We ran r²SCAN on tetragonal ordered Ba0.875Sr0.125TiO3 (space group #107) and found that its formation enthalpy is -3.41 eV/atom.
We ran r²SCAN+rVV10 on MoO2(HPO4)·H2O (space group P21/m) and found that its formation enthalpy is -1.79 eV/atom.
When monoclinic Ba2O(SO4) (space group #12) is calculated with r²SCAN, the formation enthalpy is -2.50 eV/atom.
We ran r²SCAN on tetragonal ordered CuIn0.5Al0.5Se2 (space group #121) and found that its formation enthalpy is -0.65 eV/atom.
We ran r²SCAN+rVV10 on RbNa2SmI6 (space group R3) and found that its formation enthalpy is -1.56 eV/atom.
When tetragonal Nd2Be2SiO7 (space group #113) is calculated with r²SCAN, the formation enthalpy is -3.38 eV/atom.
When triclinic CuCo2(PO4)2 (space group #2) is calculated with r²SCAN+U, the formation enthalpy is -1.96 eV/atom.
When rock-salt LaSb is calculated with r²SCAN+rVV10, the formation enthalpy is -1.52 eV/atom. Experimentally, it has a formation enthalpy of -261.1 kJ/mol (300 K, direct-reaction isoperibol calorimetry).
We ran r²SCAN on monoclinic Ba6ZnRu2O12 (space group #12) and found that its formation enthalpy is -2.37 eV/atom.
When monoclinic SrGaF5 (space group #15) is calculated with r²SCAN, the formation enthalpy is -3.48 eV/atom.
When tetragonal LiGeBO4 (space group #82) is calculated with r²SCAN, the formation enthalpy is -2.26 eV/atom.
We ran r²SCAN+rVV10 on W3Te2Se2S2 (space group P3m1) and found that its formation enthalpy is -0.47 eV/atom.